How well do first-principles methods describe CaPb3 (Pm-3m)?

Volume: calculated: PBE+D3(BJ) 29.14 Å³/atom; mBEEF 29.55 Å³/atom; SevenNet-0 (machine-learned potential) 30.4 Å³/atom; GGA-PBE 30.54 Å³/atom; PET-OMat-S (machine-learned potential) 30.65 Å³/atom; r2SCAN+rVV10 29.02 Å³/atom; GGA-PBEsol 28.8 Å³/atom; r²SCAN 29.66 Å³/atom; LDA 27.52 Å³/atom; RPBE 31.81 Å³/atom; MACE-MPA-0 (machine-learned potential) 30.34 Å³/atom; PET-OMAD-S (machine-learned potential) 28.75 Å³/atom; HSE06 29.7 Å³/atom; CHGNet 0.3.0 (machine-learned potential) 30.89 Å³/atom | experiment: 29.25 Å³/atom (diffraction)
Superconducting temperature: calculated: PBEsol + spin-orbit coupling 0.17 K; PBEsol + spin-orbit coupling, by Allen and Dynes formula 0.2 K; anisotropic Eliashberg theory in PBEsol 0.1 K; isotropic Eliashberg theory in PBEsol 0.1 K; PBEsol + spin-orbit coupling, by McMillan's formula 0.19 K | experiment: 0.84 K (L1_2); 0.4 K (L1_2); 0.65 K (L1_2)
Band gap: calculated: GGA-PBEsol 0.00 eV; WC 0.00 eV; r2SCAN+SOC 0.00 eV; r²SCAN 0.00 eV; r2SCAN-L 0.00 eV; GGA-PBE 0.00 eV; HSE06 0.00 eV; r2SCAN+D3(BJ) 0.00 eV; LDA 0.00 eV; r2SCAN+rVV10 0.00 eV; rSCAN 0.00 eV; vdW-DF-cx 0.00 eV; GW (G₀W₀@PBE) 0.00 eV; PBE+D3(BJ) 0.00 eV | experiment: 0 eV (L1_2, a metal, no gap)
Lattice constant a: calculated: GGA-PBE 4.966 Å; r²SCAN 4.923 Å; GGA-PBEsol 4.866 Å | experiment: 4.91 Å (L1_2); 4.901 Å (X-ray diffraction)